First-principles data

tetragonal RbN₂ in I4/mmm, -1.5% biaxial strain parallel to (100) by PET-OMat-S (machine-learned potential) (remark: without LO-TO splitting) => maximum zone-center phonon frequency (no LO-TO splitting) 1955 cm⁻¹
Co3NiGeSi3 in R3, +2% biaxial strain in the (0001) plane by PET-OMat-S (machine-learned potential) => strain energy Es 9.214 meV per atom, average of the two in-plane principal stresses (tension taken as positive) 6.295 GPa
trigonal Cd₃Se₂Te in P3m1, +3% biaxial strain parallel to (0001) by DFT-PBEsol => strain energy Es 12.93 meV per atom, average of the two in-plane principal stresses (tension taken as positive) 2.247 GPa
monoclinic ordered In₀.₇₅Al₀.₂₅As in Cm by DFT-PBEsol => unit cell dimension a 14.00 Å, lattice constant b 4.228 Å, c 7.314 Å, mass density 5.228 g/cc, ⟨dNN⟩ 2.542 Å, β (conventional cell) 100.0 °
CdSn₃O₄, 2D sheet by DFT-PBEsol => electron band mass 2.51 m_0
n = 2 Ruddlesden–Popper Sr₃Ti₂O₇ by revPBE => computed direct band gap 2.242 eV
FeZnTe2 in P-4m2 by WC (remark: doubtful: it includes the strain energy of another functional's geometry) => formation energy 0.09 eV/atom
monoclinic ordered Sn₀.₅Ge₀.₂₅Si₀.₂₅O₂ in C2/m by DFT-r2SCAN => computed direct band gap 2.266 eV
tetragonal Cs₂SnPbCl₆ in P4/mmm, +2% biaxial strain parallel to (001) by GW (G₀W₀@PBE) => computed bandgap 2.14 eV
VMoAs2 in P3m1 by DFT (LDA) => DOS near EF (about ±0.2 eV) 0.614 states/eV per atom
monoclinic RuCo₆Ni in Pm by MACE-MPA-0 (machine-learned potential) => mean atomic volume 11.4 Å³ per atom
orthorhombic Sr₂BiTaO₆ in Pmm2, pressurized to 2 GPa by DFT-r2SCAN (remark: doubtful) => electron band mass 2.66 m_0
hexagonal ordered In₀.₅Ga₀.₅Te in P6̄m2 by r2SCAN+D3(BJ) => mean atomic volume 32.7 Å³ per atom
trigonal GaAl₂Sb₃ in P3m1, uniaxially strained by -1.2% along [0001] by DFT-PBE => unit cell dimension a 4.416 Å, c 10.64 Å, mass density 4.519 g/cc, ⟨dNN⟩ 2.678 Å, distance from gallium to the closest atom in its first coordination shell 2.673 Å, maximum first-shell Ga–neighbour separation r_max 2.694 Å
trigonal TaMoC₂ in P3̄m1 by SevenNet-l3i5 (machine-learned potential) => lowest optical phonon frequency at Γ (imaginary shown as negative) 76.86 cm⁻¹
tetragonal ReCr₂O₆ in P4₂/mnm by PBE+U => largest on-site spin moment 3.000 μB [measured: ordered moment = 1.63 μB (for Cr, 2 K, neutron powder diffraction)]
tetragonal NaSbVO₄ in P4₃22 by PBE+U => formation energy -1.96 eV/atom
rhombohedral Ge₃Ga₂Te₆ in R3m, +3% biaxial strain parallel to (0001) by DFT (LDA) => DOS near EF (about ±0.4 eV) 0.360 states/eV per atom
Hf4Zr2CN5 in Cm by AM05 => DOS near EF (about ±0.4 eV) 0.277 states/eV per atom
HfMoO5 in Pm by DFT-PBE => computed direct band gap 0.977 eV
monoclinic Na₂CoSiO₄ (sodium cobalt silicate) in C2/m by DFT-PBEsol => largest on-site spin moment 2.522 μB [measured: Na2CoSiO4 (phase not stated): ordered moment = 2.7 μB (for Co, 1.2 K)]
TaIrTe₄ (tantalum iridium telluride), 2D sheet by DFT-PBE => formation energy -0.36 eV/atom
orthorhombic CoSi (cobalt monosilicide) in Pmmn by DFT-PBEsol => D(EF) 0.688 states/eV per atom, avg. Fermi velocity vF 2.650 10⁵ m/s, spin polarization near the Fermi level 15.65 %, largest on-site spin moment 0.371 μB
WMoO6 in P4/n, +1.2% biaxial strain in the (001) plane by DFT-PBEsol => lattice strain perpendicular to the (001) planes -0.354 %